Computed values

Task: estimate the r2SCAN+rVV10 result for Sr6O5 [P-1].
Answer: formation energy -2.7 eV per atom

Q: What does r2SCANh give for W8SnSr15O40 [P1]?
A: The formation energy is -2.9 eV per atom.

Task: estimate the r2SCAN+rVV10 result for GaZrSc3Si2Te [Cmcm].
Answer: formation energy -1.0 eV per atom

Task: estimate the HSE06 result for Ba16HgPt7O24 [P2/m] (no spin).
Answer: formation energy -2.0 eV per atom

Task: estimate the r2SCAN result for Ir7Ba3O18 [R-3m].
Answer: formation energy -1.4 eV per atom

Task: estimate the r2SCANh result for Lu3GeNb3WO16 [P1].
Answer: formation energy -3.0 eV per atom

Task: estimate the r2SCAN result for Bi2GeTeO8 [P-1].
Answer: formation energy -1.4 eV per atom

Q: What does r2SCAN give for Re2Nb3TiB4 [Amm2]?
A: The formation energy is -0.8 eV per atom.

Q: What does r2SCAN give for PbSc2YN [P4/mmm]?
A: The formation energy is -1.1 eV per atom.

Task: estimate the r2SCAN result for V3Pd21In8 [Fm-3m].
Answer: formation energy -0.4 eV per atom

Q: What does HSE06 give for BeRh2O4 [Pnma]?
A: The formation energy is -1.5 eV per atom.

Task: estimate the r2SCAN result for Pt2AsTe3 [C2/m].
Answer: formation energy -0.4 eV per atom

Task: estimate the r2SCAN result for HfCo2B2 [I4/mmm].
Answer: formation energy -0.6 eV per atom

Task: estimate the r2SCAN result for AgZr4C2 [P63/mmc].
Answer: formation energy -0.6 eV per atom

Q: What does r2SCAN give for ferroelectric TaLiO3?
A: The formation energy is -2.9 eV per atom.
In experiments on it, the formation enthalpy is -1416 kJ/mol (rhombohedral, powder, 298 K, oxide melt solution calorimetry with thermochemical cycle).

Task: estimate the r2SCAN+rVV10 result for Sc4SiN3 [P63/mmc].
Answer: formation energy -1.8 eV per atom